Simulation summary

| Formula | Symmetry | Case | Method | Remark | Result | experiment |
|---|---|---|---|---|---|---|
| In5GaN6(10-10) slab | P31m | slab thickness = 5.2 Å | PBEsol | - | ionization energy 5.1 eV | - |
| Mo3S4Se2 | - | Te replacing S (Te_S) (site 4 of 4) in a sheet, substitution level 1/12 | PBE | - | calculated widest gap near the Fermi level 1.757 eV; calculated gap between filled and empty levels 1.757 eV | - |
| 24H-CdI2 | P3m1 | two-dimensional structure, 4L | PBE+D3(BJ) | - | electron affinity 3.9 eV | - |
| TiSi2 | - | (001) film, about 7 Å thick, with Ta for the outermost Si | PBE+rVV10L | - | density of states within about 0.2 eV of the Fermi level 1.128 states/eV per atom | - |
| TiF2Br2 | Cmmm | - | PBE+D3(BJ) | - | lattice constant a 3.906 Å; lattice constant b 16.15 Å; lattice constant c 3.902 Å; density 3.314 g/cm³; mean distance to the nearest neighbour 2.132 Å; mean distance from Br to its nearest neighbour 2.403 Å | - |
| PtGa | - | (001)-cut slab, thickness ≈ 8 Å, Co substituted for the outermost Pt | r²SCAN | - | net moment 0.3 μB/atom | - |
| alpha-SnSe | Pnma | sheet, 3 layers | HSE06@PBE | - | ionization energy 4.7 eV | SnSe (orthorhombic (GeS-type, Pnma)): ionisation energy = 4.92 eV ((100) face, XPS secondary cut-off) |
| LaAlGe(110) slab | I41md | slab thickness = 7.6 Å | PBE | doubtful: it includes the strain energy of another functional's geometry | surface energy 1.0 J/m2 | - |
| Ba2N | R-3m | - | LDA | - | volume 31 Å³/atom | volume = 35.03 Å³/atom (293 K, diffraction) |
| W3MoS4TeSe3 | Pm | - | rev-vdW-DF2 | - | calculated band gap 0.6 eV | - |
| Ba3SrTaNbO9 | P3m1 | - | PBEsol | - | density 6.560 g/cm³; mean distance to the nearest neighbour 2.169 Å; lattice constant a 5.936 Å; lattice constant c 7.611 Å; mean distance from Nb to its 6 nearest neighbours 2.016 Å; mean distance from Ta to its 6 nearest neighbours 2.012 Å | - |
| CuPt-ordered In0.5Al0.5P(11-20) slab | R3m | slab thickness = 8.1 Å | PBE | - | ionization energy 5.5 eV | - |